PBEsol predicts that orthorhombic InLa$_{2}$Ge (space group No. 38) has a density of states within about 0.2 eV of the Fermi energy of 1.028 states/eV per atom, an average band velocity magnitude at E$_{F}$ of 2.240 10⁵ m/s, a Voigt–Reuss–Hill shear modulus of 27.32 GPa, a Young's modulus E in the Hill approximation of 70.84 GPa, a ħω_p (directional average) of 2.635 eV and a direction-averaged ρλ of 19.55 10⁻¹⁶ Ω m². PBEsol gives tetragonal Zn$_{3}$Au$_{2}$Nb (space group No. 123) a bulk resistivity × MFP, c direction of 10.89 10⁻¹⁶ Ω m². PET-OMAD-S (machine-learned potential) predicts that ZrTiN2 (space group P-6m2) has an average volume per atom of 10.5 Å^3/atom. r2SCAN gives tetragonal ZnPd$_{2}$Ta (space group No. 123) an ab-plane electron-phonon resistivity at 300 K of 12.28 μΩ-cm, a ρ$_{c}$ (phonon-limited, 300 K) of 10.52 μΩ-cm, a λ$_{ep}$ of 0.322 and an electron mean free path at 300 K of 9.924 nm. PBEsol predicts that orthorhombic TaHf$_{3}$C$_{2}$N$_{2}$ (space group No. 65) (remark: without LO-TO splitting) has a highest optical phonon frequency at Γ of 687 cm⁻¹. SevenNet-l3i5 (machine-learned potential) predicts that trigonal Ga$_{2}$Mo$_{3}$HfC$_{2}$ (space group No. 156) has a c$_{44}$ of 68.69 GPa, a Hill-averaged Poisson ratio of 0.338, a longitudinal wave speed c$_{L}$ in a polycrystal of 5.157 km/s, an aggregate shear-wave velocity V$_{S}$ of 2.550 km/s and a Debye characteristic temperature from elastic data of 351.6 K. r2SCAN gives tetragonal Cu$_{2}$Ni (space group No. 139) (under uniaxial strain of -0.8% in the [110] direction) a frequency of the lowest Γ-point optical mode (negative values denote imaginary frequencies) of 159.1 cm⁻¹. MACE-MPA-0 (machine-learned potential) gives HfNbAsP (space group P-6m2) a frequency of the lowest Γ-point optical mode (negative values denote imaginary frequencies) of 77.02 cm⁻¹. HSE12 predicts that hexagonal Mg$_{3}$N$_{2}$ (space group No. 194) (under biaxial strain of -2.25% in the (0001) plane) has a frequency of the lowest Γ-point optical mode (negative values denote imaginary frequencies) of 141.8 cm⁻¹. Measurements on HfPd3 (P63/mmc) find a volume of 15.57 Å³/atom (diffraction). PET-OMAD-S (machine-learned potential) predicts that HfPd3 (space group Pm-3m) has an average volume per atom of 15.5 Å^3/atom. HSE12s gives Al2BPAs2 (space group P3m1) (+0.5% biaxial strain in the (0001) plane) a theoretical smallest valence-to-conduction band gap at the same k-point of 1.057 eV. HSE06 predicts that Cu2CdSiS2TeSe (space group P1) has an average distance between Te and its 4 nearest neighbours of 2.618 Å.